When SrCaO2 [P4/mmm] is calculated with DFT-HSE06, the average volume per atom is 15.6 A^3/atom.
We ran Stillinger-Weber (force field) on Cd4HgTeSSe3 [Pm] and found that its average volume per atom is 28.3 A^3/atom.
When Ni2B [Pnma] is calculated with r2SCAN+rVV10, the average volume per atom is 8.6 A^3/atom. Experiment gives Ni2B (I4/mcm) a volume of 8.82 Å³/atom (diffraction).
When CaMgC3 [Pmn21] is calculated with DFT-r2SCAN, the average volume per atom is 14.6 A^3/atom.
When YW4Cu3O12 [Im-3] is calculated with MACE-MPA-0 (machine-learned potential), the average volume per atom is 11.7 A^3/atom.
We ran DFT-PBEsol on Heusler NbCo2Al and found that its average volume per atom is 12.8 A^3/atom.
When BaCaIrGa [R3m] is calculated with DFT-r2SCAN, the average volume per atom is 32.6 A^3/atom.
When Hf3Zn2 [P4/mmm] is calculated with DFT-PBEsol, the average volume per atom is 18.2 A^3/atom.